Computed values

Formula  Space group  System  Theory  Remark  Result  experiment
Al3InAs4 (aluminum indium arsenide)  P-43m  -  BLYP  -  lowest optical phonon at the zone centre (negative if imaginary) 76.69 cm⁻¹; birefringence (extraordinary less ordinary index) 0.000  -
MgZrIrIn intermetallic  F-43m  -1.5% uniaxial strain along [110]  DFT (LDA)  -  energy relative to the unstrained cell 1.593 meV/atom; uniaxial stress, positive in tension -1.861 GPa  -
CuHg2GaSe4 (copper mercury gallium selenide)  I-4  +2.25% shear strain between [110] and [001]  r²SCAN+rVV10  -  energy relative to the unstrained cell 1.102 meV/atom; shear stress 0.633 GPa  -
GeMgN4Sc2  I-42m  on the lattice of MgSc2SiN4  DFT-r2SCAN  -  calculated smallest direct gap 3.551 eV  -
Bi2Se3 (bismuth triselenide)  P21/m  -1.5% biaxial strain in the (100) plane  DFT-HSE06  -  calculated smallest direct gap 1.585 eV; energy relative to the unstrained cell 2.600 meV/atom; mean in-plane stress, positive in tension -0.859 GPa  unstrained Bi2Se3 (trigonal layered, R-3m): band gap = 0.2 eV (optical measurement)
PtTe2 (platinum ditelluride)  P-3m1  -1.6% biaxial strain in the (0001) plane  SevenNet-0 (machine-learned potential)  -  volume 28.3 Å³ per atom  unstrained PtTe2 (P-3m1): volume = 24.43 Å³/atom (diffraction)
Mg3SnSe4  P4/mmm  -  DFT-HSE06  -  calculated band gap 0.00 eV  -
FeGa2Se4 (iron gallium selenide)  P-42m  -  PBEsol+DMFT  not the ground state  largest lasting moment of a d shell in the paramagnet 3.800 μB; largest instantaneous moment of a d shell 3.836 μB  -
Mg2N3P  Cmc21  +1% biaxial strain in the (100) plane  DFT-PBEsol  -  energy relative to the unstrained cell 1.883 meV/atom; mean in-plane stress, positive in tension 2.779 GPa  -
Y2NiZn intermetallic  P4/mmm  -  DFT-PBEsol  -  density of states within about 0.2 eV of the Fermi level 0.634 states/eV per atom; shear modulus (Hill average) 36.05 GPa; Young's modulus (Hill average) 93.87 GPa; elastic constant C11 130.9 GPa; elastic constant C12 55.69 GPa; elastic constant C13 55.43 GPa  -
Au4MnCu intermetallic  P2/m  -  DFT-PBEsol  -  net magnetic moment 0.70 μB per atom  -
Cd4HgSTe4  R3m  +0.8% biaxial strain in the (0001) plane  DFT-r2SCAN  -  lowest optical phonon at the zone centre (negative if imaginary) 17.81 cm⁻¹  -